DFT results

We ran SCAN on Si3Ge [P-4m2] and found that its calculated largest Eg near the Fermi energy is 0.576 eV and its calculated energy gap between occupied and unoccupied states is 0.576 eV.
As measured, VOCl (Pmmn) has an ordered moment of 1.3 μB (for V, roughly, at 2 K, by neutron diffraction, on a powder). We ran LDA+U on VOCl [Pmmn] and found that its max. atomic spin moment ms is 1.855 μB.
We ran DFT (PBE) on a neutral vacant Ca site (VCa) in SrCaC2O6 [Pmc21, orthorhombic] (40-atom supercell) and found that its mean radial displacement of the defect's first coordination shell (positive outward) is 0.274 Å and its max. displacement of host atoms is 0.429 Å.
When the (11-20) surface of TiW2CN2 [P-6m2] (7.2 Å film) is calculated with DFT (PBEsol), the work function φ is 4.44 eV.
When B4N2AsP [Pm] is calculated with DFT (PBEsol), the atomic volume is 9.2 A^3/atom.
We ran DFT (PBEsol) on the (11-20) facet of TlBiSeTe [R3m, rhombohedral] (d_slab = 4.4 Å) and found that its VBM depth below vacuum is 4.79 eV.
We ran r2SCAN meta-GGA on the (100) surface of Mg2CdO3 [C2/m] (19.8 Å film) and found that its conduction band minimum below the vacuum level is 2.54 eV.
Experiment gives TaS2 (P63/mmc) a work function of 5.6 eV. When a sheet of 3R-TaS2 [R3m] (1 layer) is calculated with revPBE, the work function φ is 5.82 eV.